Simulation summary

ZrN (P-6m2) was studied in DFT (PBE), where its volume equals 12.4 Å³ per atom. Experimentally, ZrN (Fm-3m) has a volume of 11.99 Å³/atom (diffraction).